DFT results

CsGd(SeO<sub>4</sub>)<sub>2</sub> [P-3, #147] by r2SCAN meta-GGA → cell volume per atom 19.5 Å^3/atom
CsNaHfF6 [P-31c] by r2SCAN meta-GGA → cell volume per atom 20.8 Å^3/atom
Tl<sub>2</sub>Ac<sub>2</sub>PaS<sub>6</sub> [C2/m, #12] by r2SCAN+rVV10 → cell volume per atom 31.9 Å^3/atom
Ir<sub>3</sub>GaAl<sub>2</sub> [P4/mmm, #123] by r2SCAN meta-GGA → cell volume per atom 13.6 Å^3/atom
Cs<sub>2</sub>BaThSe<sub>4</sub> [P2/m, #10] by r2SCAN+rVV10 → cell volume per atom 37.4 Å^3/atom
CsRbPuBr6 [P-31c] by r2SCAN+rVV10 → cell volume per atom 43.1 Å^3/atom
K3Y2NpS6 [C2/m] by r2SCAN+rVV10 → cell volume per atom 26.0 Å^3/atom
MnFe<sub>3</sub> [Imm2, #44] by r2SCAN meta-GGA → cell volume per atom 12.8 Å^3/atom
CeBr<sub>4</sub> [C2/m, #12] by r2SCAN+rVV10 → cell volume per atom 33.8 Å^3/atom
SrRuF5 [C2/c] by r2SCAN meta-GGA → cell volume per atom 16.6 Å^3/atom
Mg<sub>14</sub>CdZnO<sub>16</sub> [P4/mmm, #123] by r2SCAN meta-GGA → cell volume per atom 9.6 Å^3/atom
Mg<sub>5</sub>PdPt<sub>4</sub> [P4/mmm, #123] by r2SCAN meta-GGA → cell volume per atom 15.5 Å^3/atom
V<sub>6</sub>IrSi [Pm-3, #200] by r2SCAN meta-GGA → cell volume per atom 13.1 Å^3/atom
Mg<sub>5</sub>Ga<sub>3</sub> [I4/mcm, #140] by r2SCAN meta-GGA → cell volume per atom 20.1 Å^3/atom
C<sub>8</sub>H<sub>10</sub>O<sub>5</sub> [P2<sub>1</sub>, #4] by r2SCAN+rVV10 → cell volume per atom 8.2 Å^3/atom [expt.: volume 8.77 Å³/atom (123 K, diffraction)]
Rb3NpV2Se6 [C2/m] by r2SCAN+rVV10 → cell volume per atom 26.8 Å^3/atom
Zr11Ir4Zn9 [Cmmm] by r2SCAN meta-GGA → cell volume per atom 18.5 Å^3/atom
Nb<sub>3</sub>Cu<sub>2</sub> [I4/mmm, #139] by r2SCAN meta-GGA → cell volume per atom 15.7 Å^3/atom
Co4Ni2Pd3 [C2/m] by r2SCAN meta-GGA → cell volume per atom 12.3 Å^3/atom
PtBi<sub>4</sub> [I4<sub>1</sub>/a, #88] by r2SCAN+rVV10 → cell volume per atom 28.7 Å^3/atom
Ru<sub>2</sub>Rh<sub>4</sub>Pd [R-3m, #166] by r2SCAN meta-GGA → cell volume per atom 13.8 Å^3/atom
Mg<sub>3</sub>PdAg<sub>2</sub> [P-3m1, #164] by r2SCAN meta-GGA → cell volume per atom 17.2 Å^3/atom
RbDy(SO<sub>4</sub>)<sub>2</sub> [Pnna, #52] by r2SCAN meta-GGA → cell volume per atom 13.7 Å^3/atom
Sc<sub>5</sub>Ni<sub>4</sub>Ag [P4/mmm, #123] by r2SCAN meta-GGA → cell volume per atom 16.4 Å^3/atom
BaHgPuTe<sub>3</sub> [P2<sub>1</sub>/m, #11] by r2SCAN+rVV10 → cell volume per atom 33.6 Å^3/atom
Tl2SeCl2F4 [I4/mmm] by r2SCAN meta-GGA → cell volume per atom 20.8 Å^3/atom
Co<sub>2</sub>Ni<sub>7</sub>Pt<sub>2</sub> [C2/m, #12] by r2SCAN meta-GGA → cell volume per atom 11.6 Å^3/atom
Y<sub>2</sub>MgPt<sub>4</sub>Si<sub>3</sub> [P-4m2, #115] by r2SCAN meta-GGA → cell volume per atom 17.7 Å^3/atom
TlAg<sub>2</sub>VS<sub>4</sub> [I-42m, #121] by r2SCAN meta-GGA → cell volume per atom 23.5 Å^3/atom
CoNi<sub>2</sub>Ir [Cm, #8] by r2SCAN meta-GGA → cell volume per atom 11.7 Å^3/atom
Nb<sub>2</sub>MoZn [P4/mmm, #123] by r2SCAN meta-GGA → cell volume per atom 16.4 Å^3/atom
Mg<sub>7</sub>InSn<sub>2</sub> [I4/mmm, #139] by r2SCAN meta-GGA → cell volume per atom 24.4 Å^3/atom